1. V4TiZrGe4 (P4/m): MS-PBEl (remark: doubtful: it includes the strain energy of another functional's geometry) energy of mixing from TiV2Ge2 and ZrV2Ge2 in the P4/mbm structure 4.386 meV/atom
2. In4SnSe8 (R3m), I substituting for Se (next to 3 In), 1 in 16: DFT-r2SCAN lattice constant a 8.058 Å, lattice constant c 19.44 Å, mean distance from the doped site to its 3 nearest neighbours 3.045 Å, change in volume per atom 2.221 %
3. Cd2ZnSSe2 (Pm), neutral Zn vacancy (next to 2 S and 2 Se), 48-atom cell, from the pure elements: AM05 (remark: doubtful: it includes the strain energy of another functional's geometry) defect formation energy 3.3 eV
4. In3Ni2 (P-3m1): DFT-r2SCAN density of states within about 0.4 eV of the Fermi level 0.327 states/eV per atom
5. Mn6Nb4SiGe (P-3m1): PET-OMat-S (machine-learned potential) transverse speed of sound in a polycrystal 3.118 km/s, elastic Debye temperature 433.4 K
6. HfCa3Sr3O8 (C2/m): DFT-PBEsol volume 16 Å³ per atom
7. (010)-oriented SnPb4S4Se surface (Cm), 4.2-Å-thick slab: DFT-PBEsol calculated smallest direct gap 1.615 eV
8. ZnGePAs (Cc): DFT-r2SCAN bulk modulus 78 GPa
9. hexagonal-diamond Ge (P63/mmc): DFT-HSE06 calculated widest gap near the Fermi level 0.359 eV, calculated gap between filled and empty levels 0.359 eV
10. Sn2GeS3Se3 (P3m1), neutral antisite S on the Ge sublattice, 36-atom simulation cell, with respect to the elemental phases: PET-OMat-S+D3(BJ) (machine-learned potential) defect formation energy 1.5 eV
11. (100)-oriented V2Se3 surface (P-1), 12.3-Å-thick slab: DFT-r2SCAN (remark: not the ground state) net moment 0.8 μB per atom
12. (110)-oriented Cu4MnSc5 surface (P4/mmm), 9.0-Å-thick slab: r²SCAN+rVV10 density of states within about 0.2 eV of the Fermi level 0.904 states/eV per atom, spin polarisation near the Fermi level -9.74 %, largest spin moment on one atom 3.849 μB
13. Ru3Ba4O10 (Cmce), In substituting for Ru (site 1 of 2), on 1 of 6 sublattice sites: r²SCAN+rVV10 density of states within about 0.4 eV of the Fermi level 0.241 states/eV per atom, spin polarisation near the Fermi level -65.83 %, net spin moment of the cell 8.994 μB, largest spin moment on one atom 1.450 μB
14. Nd2Be2SiO7 (P-421m): HLE17 net moment 0.5 μB per atom [expt.: saturation moment per atom 0.2033 μB (2 K, field-saturated magnetisation at 12 T)]
15. CaSiN2 (Pna21), As substituting for N (site 2 of 2), 1 in 16: SevenNet-0 (machine-learned potential) substitution energy 3.3 eV
16. (11-20)-oriented Cu2RhBa surface (R-3m), 6.4-Å-thick slab: rev-vdW-DF2 density of states within about 0.2 eV of the Fermi level 0.683 states/eV per atom
17. (10-11)-oriented Sr2CN2F2 surface (P-3m1), 9.6-Å-thick slab: DFT (LDA) electron affinity 1.4 eV
18. (10-11)-oriented Ir6Ta7 surface (R-3m), 8.9-Å-thick slab: PET-OMat-S (machine-learned potential) surface energy 2.6 J/m²
19. (010)-oriented Pd2P surface (Cmc21), 8.3-Å-thick slab: BEEF-vdW work function 5.3 eV
20. CdPbI4 (C2/m), sheet, 1 layer thick: SCAN+rVV10 electron affinity 3.8 eV
21. LaFeSn3 (I4mm), Ni substituting for Fe, 1 in 5: AM05 density of states within about 0.4 eV of the Fermi level 0.548 states/eV per atom
22. MgSnPbSe3 (C2): DFT-HSE06 volume 26 Å³ per atom
23. SnGe11 (P-4m2), neutral vacancy on the Ge sublattice (site 4 of 6), Ge-rich environment, 24 atoms per supercell: AM05+SOC (remark: doubtful: it includes the strain energy of another functional's geometry) defect formation energy 2.4 eV
24. (110)-oriented Zn4Ca5Sr surface (P4/mmm), 5.2-Å-thick slab: DFT-PBEsol work function 2.9 eV
25. (110)-oriented Fe4RuTi5 surface (P4/mmm), 8.3-Å-thick slab: DFT-HSE06 work function 4.6 eV
26. (110)-oriented InPdTiZr surface (P4mm), 12.8-Å-thick slab: DFT-PBEsol work function 4.1 eV
27. Co5MoTi6 (Immm): DFT-r2SCAN (remark: doubtful) energy of formation -0.4 eV per atom
28. (11-20)-oriented SnCd4S3Te2 surface (R3m), 8.3-Å-thick slab: DFT-PBEsol calculated smallest direct gap 1.425 eV
29. GaInS3 (P61), Mo substituting for Ga, on 1 of 6 sublattice sites: DD-RSH-CAM (remark: doubtful) calculated widest gap near the Fermi level 1.657 eV [expt.: undoped GaInS3 (P61): band gap 2.73 eV (imaging spectroscopic ellipsometry)]
30. Cu2LuLaO2Se2 (P4mm), neutral antisite Cu on the Lu sublattice, 32-atom simulation cell, with respect to the elemental phases: DFT-PBEsol defect formation energy 7.1 eV
31. SnIn3Cu4 (Pmm2): DFT-PBEsol density of states within about 0.4 eV of the Fermi level 0.313 states/eV per atom
32. (111)-oriented Zr2Hf6N surface (Fm-3m), 5.1-Å-thick slab: DFT-r2SCAN surface energy 1.8 J/m²